Calculated properties

When Y5P4Sb (R-3m) (-4.5% biaxial strain in the (10-10) plane, other dimensions held) is calculated with r²SCAN, the near-Fermi-level density of states (DOS, window half-width ≈ 0.2 eV) is 0.144 states/eV per atom, the E_strained − E_unstrained is 70.85 meV per atom and the ⟨σ∥⟩ (tension positive) is -11.39 GPa.

When Sc2OS2 (P4/nmm) (+3.6% biaxial strain in the (001) plane, other dimensions held) is calculated with GGA-PBEsol, the near-Fermi-level density of states (DOS, window half-width ≈ 0.2 eV) is 0.174 states/eV per atom, the E_strained − E_unstrained is 31.22 meV per atom and the ⟨σ∥⟩ (tension positive) is 7.634 GPa.

We ran HISS on Fe2Pd3Ni3 (Pmmm) (-1% biaxial strain in the (001) plane) and found that its computed band gap is 0.00 eV.

We ran HSE on CdMn2SSe2 (Imm2) (remark: not the ground state) and found that its magnetic moment is 1.67 μB/atom.

When C2H6N10S2 (P-1) is calculated with rVV10, the atomic volume is 10.6 Å³/atom.

When Pd2TeSe6 (P-31m) is calculated with TM, the E_f is -0.16 eV atom⁻¹.

We ran PET-OMat-S (machine-learned potential) on WRu2Ni3Al4 (P4mm) and found that its atomic volume is 13.0 Å³/atom.

When VNi (Pm-3m) is calculated with rev-vdW-DF2 (remark: doubtful: the cell is unstable against strain in DFT), the C11 is 147.9 GPa, the C12 is 213.8 GPa and the C44 is 75.23 GPa.

When MnAl2Ge (Cmcm) (+3% biaxial strain in the (010) plane, other dimensions held) is calculated with GGA-PBEsol (remark: doubtful), the E_strained − E_unstrained is 22.17 meV per atom.

We ran r2SCAN+D3(BJ) on SeO2 (Aea2) (remark: doubtful) and found that its atomic volume is 15.8 Å³/atom. Measurements on SeO2 (P42/mbc) find a volume of 14.58 Å³/atom (139 K, diffraction).

We ran PET-MAD-S 1.6 (machine-learned potential) on CdMgS2 (I-42d) and found that its E_f is -1.25 eV atom⁻¹.

We ran rev-vdW-DF2 on NbWMo2Se8 (Imm2) and found that its E_f is -0.69 eV atom⁻¹.

We ran AM05 on InAl2N2P (P3m1) and found that its near-Fermi-level density of states (DOS, window half-width ≈ 0.2 eV) is 0.068 states/eV per atom.

We ran GGA-PBEsol on Mg2CdZn2Se5 (I-4m2) and found that its atomic volume is 25.0 Å³/atom.

When Ag9InSn2 (P-6m2) is calculated with r²SCAN, the atomic volume is 19.3 Å³/atom.

When Co8RuIr (P3m1) is calculated with SevenNet-0 (machine-learned potential), the lowest zone-centre optic mode frequency (negative when imaginary) is 27.33 cm^-1.

When rock-salt SnTe (Fm-3m) (-0.8% uniaxial strain along [001]) is calculated with OFR2, the atomic volume is 31.0 Å³/atom. Measurements on unstrained SnTe (Fm-3m) find a volume of 31.45 Å³/atom (diffraction).

When PtPdNi3 (Imm2) is calculated with mBEEF, the near-Fermi-level density of states (DOS, window half-width ≈ 0.2 eV) is 0.703 states/eV per atom, the spin polarization ratio near the Fermi energy is -52.44 % and the largest local magnetic moment (spin contribution) is 0.944 μB.

When cubic SrTaO3 is calculated with r2SCAN+rVV10, the near-Fermi-level density of states (DOS, window half-width ≈ 0.2 eV) is 0.226 states/eV per atom.

When NaVF3 (Imma) is calculated with GGA-PBEsol, the E_f is -2.51 eV atom⁻¹.

When CaInSn (P63/mmc) is calculated with HSE, the lowest zone-centre optic mode frequency (negative when imaginary) is -68.80 cm^-1.

When HfS2O6 (P-3m1) is calculated with LDA, the atomic volume is 14.0 Å³/atom.

We ran rVV10 on C4H12I6O4Ta2 (P-1) and found that its bulk modulus B0 is 12 GPa.

We ran HSE on CdAs2 (I4122) and found that its computed minimum vertical band gap is 1.524 eV and its median photon energy hν for optical transitions is 3.894 eV.